DFT results

DFT-PBE run on tetragonal lanthanum(II) bromide in I4/mmm finished: volume = 34.5 Å³ per atom; vs experiment: LaBr2 (P63/mmc): volume 33.71 Å³/atom (diffraction)
r²SCAN+U+V run on monoclinic Co2SnSe3S in Cm, element: Co finished: mean U by linear response in r2SCAN = 5.80 eV, mean V to the ligands by linear response in r2SCAN = 0.35 eV